DFT results

Calculations on SnZrTiS6 [Cm] with r2SCAN+rVV10 (remark: doubtful: it includes the strain energy of another functional's geometry) yield an energy of formation of -1.30 eV per atom.
Calculations on Hf2TiB6 [P6/mmm] (on the lattice of ScHf2B6) with DFT (r2SCAN) yield a mean distance to the nearest neighbour of 2.033 Å and a mean distance from the Ti site to its 12 nearest neighbours of 2.501 Å.
Calculations on Ga3Mg6Si2Ge [C2] (-2.4% biaxial strain in the (001) plane) with DFT (LDA) yield a density of states within about 0.4 eV of the Fermi level of 0.211 states/eV per atom.
With DFT (LDA), we obtain for MgSc2O4 [R3m] a calculated smallest direct gap of 3.220 eV.
Calculations on ScAlN2 [P3m1] (-0.8% biaxial strain in the (0001) plane) with RS-DDH yield a calculated smallest direct gap of 4.429 eV.
With DFT (PBEsol), we obtain for SnBaK4Se2Te2 [Pm] a transverse speed of sound in a polycrystal of 1.224 km/s and an elastic Debye temperature of 116.1 K.
Calculations on Cd3BeSe4 [I-42m] with GW (G₀W₀@r2SCAN) yield a calculated band gap of 2.22 eV.
With DFT (PBEsol), we obtain for InB3N4 [P-43m] a shear modulus (Hill average) of 150.3 GPa, a Young's modulus (Hill average) of 382.0 GPa, an elastic constant C11 of 457.2 GPa, an elastic constant C12 of 187.6 GPa and an elastic constant C44 of 161.7 GPa.
Calculations on CsCl-type BaTe with DFT (r2SCAN) yield a calculated smallest direct gap of 1.483 eV.
With DFT (PBEsol), we obtain for In2Ru2LaB [P4/mmm] an energy of formation of -0.37 eV per atom.
Calculations on Na2GeN2 [I4/mmm] (-0.75% biaxial strain in the (100) plane) with DFT (PBEsol) yield a lowest optical phonon at the zone centre (negative if imaginary) of 90.16 cm⁻¹.
Calculations on AlCdSbSe [R3m] with evGW0@r2SCAN yield a calculated smallest direct gap of 1.535 eV.
Calculations on Pt3Ti3GeSi2 [Imm2] with DFT (r2SCAN) yield a volume of 17.1 Å³ per atom.
With DFT (PBEsol), we obtain for In2AuTi [P4/mmm] (remark: without LO-TO splitting) a top optical phonon of 227 cm⁻¹.
In the lab, Y4Ba3O9 (R3) shows a band gap of 5.59 eV (powder, diffuse reflectance). With hybrid DFT (HSE06), we obtain for Y4Ba3O9 [R3] a calculated band gap of 4.71 eV.
Calculations on C3S2 [Cmce] (at 2 GPa) with r2SCAN+D3(BJ) yield a volume of 17.9 Å³ per atom.
With HSE06+BSE, we obtain for Cd2SiO4 [I-42d] a refractive index at 589 nm with excitons of 1.922.
Calculations on Al3NAs2 [Imm2] with rev-vdW-DF2 yield a density of states within about 0.2 eV of the Fermi level of 0.026 states/eV per atom.
Experimentally, ZnAs2 (P21/c) has a volume of 23.29 Å³/atom (diffraction). Calculations on ZnAs2 [Pna21] with DFT (PBEsol) yield a volume of 23.0 Å³ per atom.
Calculations on AcLa2Na3Te6 [C2/m] with PET-OMat-S (machine-learned potential) yield a bulk modulus of 25 GPa.
With AM05, we obtain for HgAg2Br2I2 [P1] (-0.75% biaxial strain in the (010) plane) an energy relative to the unstrained cell of 0.195 meV/atom and a mean in-plane stress, positive in tension of -0.119 GPa.
Calculations on AlCuCo2 [I4/mmm] with DFT (PBEsol) yield a density of states within about 0.2 eV of the Fermi level of 1.389 states/eV per atom, a mean Fermi velocity of 2.170 10⁵ m/s, a spin polarisation near the Fermi level of -71.81 %, a shear modulus (Hill average) of 62.35 GPa, a Young's modulus (Hill average) of 168.0 GPa and an elastic constant C11 of 250.3 GPa.
With PET-MAD-S 1.6 (machine-learned potential), we obtain for VW3N4 [Pm] (remark: without LO-TO splitting) a top optical phonon of 732 cm⁻¹.
Calculations on WRh4 [I4/mmm] with MACE-MPA-0 (machine-learned potential) yield a volume of 14.5 Å³ per atom.
With DFT (LDA), we obtain for Cu2Pt [Fm-3m] (on the lattice of PtAl2) a lowest optical phonon at the zone centre (negative if imaginary) of 139.3 cm⁻¹.
Calculations on Cd5Se2Te3 [R3m] with AM05 yield an energy of formation of -0.42 eV per atom.
With DFT (r2SCAN), we obtain for shirokshinite (Mg2NaKSi4O10F2) a lowest optical phonon at the zone centre (negative if imaginary) of 75.11 cm⁻¹, a mean electronic relative permittivity of 2.368 and a long-wavelength refractive index (mean over directions) of 1.539.
Calculations on Cd5S2Te3 [I-4m2] with hybrid DFT (HSE06) yield a calculated smallest direct gap of 1.404 eV and a hole mass (harmonic mean over directions) of 0.287 m_e.
Calculations on GaPOS3 [P1] (-2.4% uniaxial strain along [001]) with SevenNet-0 (machine-learned potential) yield a volume of 21.3 Å³ per atom.
With HSE03, we obtain for GaCd2LiS4 [I-42m] an elastic Debye temperature of 271.2 K.
With r2SCAN+D3(BJ), we obtain for Bi2Te3-type In2Te3 (-2.4% uniaxial strain along [0001]) a lowest optical phonon at the zone centre (negative if imaginary) of -26.72 cm⁻¹.
With DFT (r2SCAN), we obtain for Bi2TiHf3P2 [P3m1] a lattice constant a of 3.798 Å, a lattice constant c of 13.22 Å, a density of 10.69 g/cm³ and a mean distance to the nearest neighbour of 2.641 Å.